First-principles data

Task: estimate the HSE06+D3 result for tetragonal H4NBr.
Answer: calculated bandgap 5.67 eV

Task: estimate the DD-RSH-CAM+SOC result for SrCaAl2Si2O8F2 (C2).
Answer: calculated bandgap 9.63 eV

Task: estimate the rev-vdW-DF2 result for PtNiSi2 (Pmc21).
Answer: calculated bandgap 0.00 eV

Q: What does r²SCAN give for LiN3 (I4/mcm)?
A: The calculated bandgap is 3.90 eV.

Q: What does HSE06+D3 give for BeTe (P-3m1)?
A: The calculated bandgap is 2.57 eV.
Measurements on BeTe (zincblende, F-43m) find a band gap of 2.7 eV.

Q: What does HSE give for Ti2InAl3 (Cmmm)?
A: The calculated bandgap is 0.00 eV.

Q: What does DFT-LDA give for BaZn2Al2 (P4/mmm)?
A: The calculated bandgap is 0.00 eV.

Task: estimate the DFT-LDA result for face-centered cubic Pd (biaxial ε∥ = +0.75%, (111) plane).
Answer: calculated bandgap 0.00 eV
As measured, unstrained Pd (Fm-3m) has a band gap of 0 eV (a metal, no gap).

Task: estimate the RS-DDH result for BeInAlSe3S (P1).
Answer: calculated bandgap 2.83 eV

Task: estimate the HSE result for NaLi2ScP2 (P-3m1).
Answer: calculated bandgap 0.98 eV

Task: estimate the GGA-PBEsol result for GeSnO4 (P2_1/c).
Answer: calculated bandgap 1.06 eV

Task: estimate the GFN1-xTB (tight binding) result for Ti2Ge5C7 (R3m) (-1.2% biaxial strain in the (0001) plane).
Answer: calculated bandgap 0.85 eV